Simulation summary

At the PET-OMat-S (machine-learned potential) level, PtHf4C4Sn (P3m1, #156) shows an elastic constant C44 of 22.29 GPa, a Poisson's ratio νH in the Hill approximation of 0.392, a vL (polycrystal) of 4.046 km/s, a speed of sound (shear waves, polycrystal) of 1.704 km/s and an elastic Debye temperature θD of 220.1 K. When unstrained FeB (Pnma) is measured, the volume is 8.23 Å³/atom (300 K, diffraction). According to MACE-MPA-0 (machine-learned potential), beta-FeB (Pnma, #62) (-1% equibiaxial strain in (001)) has a volume per atom of 8 A^3/atom.